When a neutral oxygen interstitial defect (Oᵢ) in monoclinic KHClI (Pm) (supercell of 32 atoms) is calculated with DFT-r2SCAN, the calculated widest DOS gap near the Fermi level EF is 3.168 eV and the calculated highest occupied to lowest unoccupied eigenvalue gap is 3.168 eV. When phosphorus at the nitrogen position (P_N) (site 2 of 4) in tetragonal Y₃Sc₄InN₈ (P4̄m2) (1 in every 16 substituted) is calculated with DFT-HSE06, the calculated widest DOS gap near the Fermi level EF is 0.828 eV and the calculated highest occupied to lowest unoccupied eigenvalue gap is 0.828 eV. We ran PBE0 on a neutral hydrogen interstitial defect (Hᵢ) in trigonal LaCrP₂O₈ (P3̄) (supercell of 36 atoms) and found that its calculated widest DOS gap near the Fermi level EF is 3.340 eV, its calculated highest occupied to lowest unoccupied eigenvalue gap is 3.340 eV, its total spin magnetic moment of the cell is 10 Bohr magnetons and its max. atomic spin moment ms is 3.345 Bohr magnetons. We ran DD-RSH-CAM on rhombohedral Mg₃MoO₆ (R3̄) and found that its calculated widest DOS gap near the Fermi level EF is 5.202 eV and its calculated highest occupied to lowest unoccupied eigenvalue gap is 5.202 eV. We ran DFT-r2SCAN on monoclinic Mg₂Cd₃Se₃Te₂ (Cm) and found that its calculated widest DOS gap near the Fermi level EF is 0.867 eV and its calculated highest occupied to lowest unoccupied eigenvalue gap is 0.867 eV. When a neutral thallium-on-sodium antisite defect (Tl_Na) (site 2 of 2) in rhombohedral Na₂AgTlF₆ (R3) (supercell of 30 atoms) is calculated with DD-RSH-CAM (remark: doubtful), the calculated widest DOS gap near the Fermi level EF is 5.232 eV. We ran PBE0 on monoclinic Ge₂Sb₄SeTe₇ (Pm) (remark: doubtful) and found that its calculated widest DOS gap near the Fermi level EF is 0.739 eV and its calculated highest occupied to lowest unoccupied eigenvalue gap is 0.739 eV. When trigonal SrIr₂P₂ (P3₂) is calculated with M06-SX, the calculated widest DOS gap near the Fermi level EF is 0.966 eV and the calculated highest occupied to lowest unoccupied eigenvalue gap is 0.966 eV. When gold at the cadmium position (Au_Cd) in orthorhombic cadmium diphosphide (1 in every 8 substituted) is calculated with DFT-HSE06, the calculated widest DOS gap near the Fermi level EF is 1.855 eV and the calculated highest occupied to lowest unoccupied eigenvalue gap is 0.000 eV. Experiment gives undoped CdP2 (P43212) a band gap of 2.06 eV (single crystal, 300 K). We ran DFT-HSE06 on a neutral tellurium-site vacancy (V_Te) (site 1 of 5) in trigonal Cd₄Hg₂SeTe₅ (P3m1) (supercell of 36 atoms) and found that its calculated widest DOS gap near the Fermi level EF is 1.093 eV and its calculated highest occupied to lowest unoccupied eigenvalue gap is 1.093 eV. We ran DFT-PBEsol on vanadium at the silicon position in 2H-carborundum (P6₃mc) (1 in every 18 substituted) and found that its calculated widest DOS gap near the Fermi level EF is 1.263 eV and its calculated highest occupied to lowest unoccupied eigenvalue gap is 0.000 eV. In experiments on undoped SiC (2H, P63mc), the band gap is 3.2 eV. We ran DFT-r2SCAN on Ge substituting for Sn in AgSnInSe3 (Cmcm) (1 in 6) and found that its calculated widest DOS gap near the Fermi level EF is 0.884 eV and its calculated highest occupied to lowest unoccupied eigenvalue gap is 0.884 eV.